Simulation summary

We ran r2SCAN meta-GGA on Cs2TlMoF6 (Fm-3m) and found that its shear modulus G is 13 GPa and its Young's modulus (Y) is 36 GPa. When CsAsTeO6 (P312) is calculated with r2SCAN+rVV10, the mean atomic volume is 16.5 Å3/atom. We ran HSE06 hybrid DFT on RbSnF3 (Pmn2_1) and found that its calculated band gap is 4.58 eV. We ran optB86b-vdW on thallium oxyfluoride (P6_3mc) and found that its formation energy per atom is -1.22 eV per atom. We ran HSE06 hybrid DFT on sodium bifluoride (I4/mcm) and found that its calculated Eg (direct) is 9.49 eV. We ran DFT (PBE) on Li2ZnAl (F-43m) and found that its calculated band gap is 0.00 eV. We ran DFT (PBE) on GdRh2Si2 (I4/mmm) and found that its calculated density is 8.35 g/cm³, its energy relative to the most stable decomposition products is -88 meV per atom, its cohesive energy is 5.96 eV per atom and its DOS at the Fermi level is 0.35 per eV per atom. We ran r2SCAN meta-GGA on Sc2IrPt2Ge2 (Pbam) (no spin) and found that its formation energy per atom is -1.05 eV per atom. We ran r2SCAN meta-GGA on Y3Rh2Si3 (Cmcm) and found that its magnetic moment per atom is 0.00 μB per atom. When TaNbSi (P4/mbm) is calculated with DFT (PBE), the magnetic moment per atom is 0.00 μB per atom. We ran r2SCAN meta-GGA on CaRhPdP2 (I-4m2) and found that its K0 is 136 GPa. When CaHf2TaN5 (Cm) is calculated with DFT (PBEsol), the magnetic moment per atom is 0.00 μB per atom. When CdPoO3 (Pna2_1) is calculated with Slack's formula on PBEsol's elastic constants, the lattice thermal conductivity at 300 K from the Slack model is 1.1 W/(m·K). We ran r2SCAN+rVV10 on BaO·2H2O (P4mm) and found that its calculated density is 4.31 g/cm³, its energy relative to the most stable decomposition products is 98 meV per atom and its cohesive energy is 4.07 eV per atom. Experiment gives Ba(OH)2(H2O) (phase not stated) a density of 3.743 g/cm³ (powder, relative density). When Co3V3O8 (R-3m) is calculated with r2SCAN meta-GGA (remark: the magnetic order is undecided), the maximum magnetic moment on an individual atom is 2.47 μB. When Li13Co6RuO20 (Cm) is calculated with r2SCAN+U (remark: the magnetic order is undecided), the magnetic moment per atom is 0.00 μB per atom. When BiCdO2Cl (P4mm) is calculated with rev-vdW-DF2, the magnetic moment per atom is 0.00 μB per atom. We ran HSE06 hybrid DFT on RbSbO3 (R-3) and found that its calculated Eg (direct) is 4.48 eV. When Rb2LuYO4 (Pmma) is calculated with r2SCAN meta-GGA, the formation energy per atom is -2.95 eV per atom. We ran r2SCAN meta-GGA on NaMnTe2 (I2_12_12_1) and found that its calculated density is 4.35 g/cm³, its energy relative to the most stable decomposition products is 134 meV per atom and its cohesive energy is 2.83 eV per atom. When NaMnTe2 (P3m1) is measured, the density is 4.068 g/cm³ (single crystal, X-ray density, single-crystal X-ray diffraction). When K5NaP2 (P-6m2) is calculated with r2SCAN+rVV10, the calculated density is 1.81 g/cm³ and the cohesive energy is 1.98 eV per atom. We ran r2SCAN+U on KDy2NiO5 (C2/m) (remark: 4f moments left out) and found that its magnetic moment per atom is 0.11 μB per atom. When Li4FePt5 (P-6m2) is calculated with r2SCAN meta-GGA (remark: the magnetic order is undecided), the magnetic moment per atom is 0.00 μB per atom. We ran r2SCAN+rVV10 on antifluorite potassium oxide and found that its calculated density is 2.48 g/cm³, its energy relative to the most stable decomposition products is -214 meV per atom and its cohesive energy is 2.78 eV per atom. In experiments on it, the density is 2.32 g/cm³ (cubic, 293 K, listed as specific gravity) and the cohesive energy is 185 kcal/mol (298 K). We ran r2SCAN meta-GGA on Ac7CoN2 (P-3m1) and found that its mean atomic volume is 33.6 Å3/atom. We ran the Hubbard-I limit (on PBEsol, with multiplets scaled to measurement) on NaEuTiO4 (Cmcm) and found that its CT energy (filled bands → 4f) is 3.39 eV and its lanthanide valence in the Hubbard-I approximation is 3. When CsHg4Cl5 (C2/m) is calculated with r2SCAN+rVV10, the mean atomic volume is 28.5 Å3/atom. When LaAlSi (I4_1md) is calculated with r2SCAN meta-GGA, the formation energy per atom is -0.74 eV per atom. We ran derived from the filling of voids (a learned potential's choice of filling) on SrMnTeO6 (P312) (element: Li) and found that its interstitial lithium storage capacity is 72 mAh/g. We ran r2SCAN+D4 on CuNbBr4Cl2 (P1) and found that its calculated density is 4.11 g/cm³. When ScNi2Zn3 (P6/mmm) is calculated with r2SCAN meta-GGA, the formation energy per atom is -0.35 eV per atom. When orthorhombic barium germanate is calculated with r2SCAN meta-GGA, the calculated density is 5.02 g/cm³, the energy relative to the most stable decomposition products is 15 meV per atom and the cohesive energy is 5.37 eV per atom. When BaGeO3 (hexagonal) is measured, the density is 4.73 g/cm³.